{"formula": "Zn5SeS4", "sg": "I-4m2", "xc": "r²SCAN, averaged at 300 K, over all directions", "average hole effective mass [m_0]": 0.77}
{"formula": "Rh4CuIn5(100) slab", "sg": "P4/m", "xc": "r²SCAN+rVV10", "surface energy γ [J m⁻²]": 1.47}
{"formula": "ThZr2O6", "sg": "P-31m", "xc": "HSE06", "calculated bandgap energy [eV]": 5.74}
{"formula": "CaSiP2", "sg": "Fdd2", "xc": "r²SCAN", "formation energy per atom [eV per atom]": -0.80}
{"formula": "LaYTeO6", "sg": "P321", "xc": "r²SCAN", "particle elongation (Gibbs–Wulff construction)": 1, "ECS flatness": 1.05, "Wulff area ratio A_{hkl}/A_total for the dominant form [%]": 70, "average surface energy of the equilibrium crystal shape [J m⁻²]": 1.13, "E_form (5 nm NP) [eV per atom]": -2.636, "sphericity of the Wulff shape": 0.93}
{"formula": "LuTi30C31", "sg": "R-3", "xc": "GGA-PBEsol", "volumetric mass density [g/cc]": 5.31, "DOS at E_F [per eV per atom]": 0.14}
{"formula": "B3Se2S", "sg": "P-3m1", "xc": "r²SCAN+rVV10", "G-modulus [GPa]": 42, "elastic modulus [GPa]": 100}
{"formula": "ordered Li3Sb0.25As0.75", "sg": "Pm-3m", "xc": "HSE06", "volumetric mass density [g/cc]": 2.99}
{"formula": "MgTi3C2N2", "sg": "R-3m", "xc": "r²SCAN", "volumetric mass density [g/cc]": 4.59, "E_hull (compound itself excluded from the hull) [meV/atom]": 22, "E_coh per atom [eV per atom]": 6.33, "DOS at E_F [per eV per atom]": 0.07}
{"formula": "ordered AgGaTe1.5Se0.5", "sg": "C2", "xc": "HSE06 with spin-orbit coupling where it matters, averaged at 300 K, over all directions", "average hole effective mass (HSE06) [m_0]": 0.39}
{"formula": "Be9C3N2", "sg": "I-4m2", "xc": "r²SCAN", "volume per atom [Å³/atom]": 6.8}
{"formula": "KNa2LaPd6B2", "sg": "P6/mmm", "case": "face: (0 0 1)", "xc": "r²SCAN", "{0001} Wulff area fraction [%]": 48}
{"formula": "ordered Mg0.25Zn0.75Po", "sg": "P-43m", "xc": "r²SCAN+rVV10", "magnetic moment [μB per atom]": 0.00}
{"formula": "Sr6Ce2O9", "sg": "Cmcm", "case": "elements: metals", "xc": "r²SCAN", "formation energy E_f of the most favorable swap defect between two different elements [eV]": 0.06}
{"formula": "Mg3HgS2Cl4", "sg": "C2/m", "xc": "r²SCAN+U, scaled to measurement", "E_em(Mn²⁺) from r²SCAN+U [eV]": 1.64}
{"formula": "CsC4", "sg": "R-3m", "xc": "r²SCAN+rVV10", "volume per atom [Å³/atom]": 22.6}
{"formula": "Ag3Sn5P6", "sg": "I-43m", "xc": "r²SCANh", "calculated bandgap energy [eV]": 1.15}
{"formula": "Gd3NTe3", "sg": "P21/c", "xc": "r²SCAN+rVV10", "maximum local moment m_max [Bohr magnetons]": 6.86, "μ_0M_s [T]": 0.00, "magnetic energy difference ΔE = E_other − E_FM (lowest-energy other order) [meV per magnetic atom]": -2}
{"formula": "Mg2CdSb2", "sg": "Ibca", "xc": "HSE06", "calculated E_g (direct) [eV]": 1.17, "calculated band gap in the presence of spin-orbit coupling [eV]": 0.73}
{"formula": "Ni31MnO32", "sg": "Immm", "case": "neutral point defect v_Ni", "xc": "r²SCAN+U", "change in net magnetic moment per vacancy [Bohr magnetons]": 0.00}
{"formula": "Au4Bi2Sb3", "sg": "P6_3/mmc", "xc": "r²SCAN+D4", "magnetic moment [μB per atom]": 0.00}
{"formula": "Hf2Nb4Ge6Sb5Te", "sg": "P4mm", "xc": "r²SCAN", "ECS flatness": 3.89, "Wulff area ratio A_{hkl}/A_total for the dominant form [%]": 65, "average surface energy of the equilibrium crystal shape [J m⁻²]": 0.65, "E_form (5 nm NP) [eV per atom]": -0.304, "sphericity of the Wulff shape": 0.69}
{"formula": "CuGaBPO6", "sg": "Cc", "xc": "HSE06", "calculated bandgap energy [eV]": 3.71}
{"formula": "Pt3InN", "sg": "Pm-3m", "xc": "r²SCAN", "formation energy per atom [eV per atom]": 0.33}
{"formula": "Pb2Y15In15O48", "sg": "P1", "case": "(111) surface", "xc": "r²SCAN", "surface energy γ [J m⁻²]": 1.25}
{"formula": "Ni6ZnGa5", "sg": "P6/mmm", "xc": "r²SCAN", "volumetric mass density [g/cc]": 7.64, "E_hull (compound itself excluded from the hull) [meV/atom]": 41, "E_coh per atom [eV per atom]": 3.98, "DOS at E_F [per eV per atom]": 0.46}
{"formula": "AcCo2Si2(100) slab", "sg": "P2_1/c", "case": "without spin polarization", "xc": "r²SCAN", "work function φ [eV]": 4.31}
{"formula": "YBiThTe2", "sg": "R3m", "xc": "r²SCAN+D4", "G-modulus [GPa]": 14, "elastic modulus [GPa]": 35}
{"formula": "Ge", "sg": "C2/m", "experiment": "Ge (Fd-3m): shear modulus = 53.82 GPa (298 K, quasi-isotropic), Young's modulus = 138 GPa", "xc": "r²SCAN+rVV10", "G-modulus [GPa]": 48, "elastic modulus [GPa]": 117}
{"formula": "Th10Pt8Sn5", "sg": "Fmm2", "xc": "r²SCAN", "remark": "the magnetic order is undecided", "magnetic moment [μB per atom]": 0.02}
{"formula": "NiSeO4 (nickel selenate)", "sg": "Cmcm", "case": "neutral point defect v_O", "xc": "r²SCAN+U", "change in net magnetic moment per vacancy [Bohr magnetons]": 0.00}
{"formula": "Na2W2O7 (sodium ditungstate)", "sg": "P2_1/c", "experiment": "Na2W2O7 (Cmce): volume = 14.36 Å³/atom (diffraction)", "xc": "r²SCAN", "volume per atom [Å³/atom]": 13.3}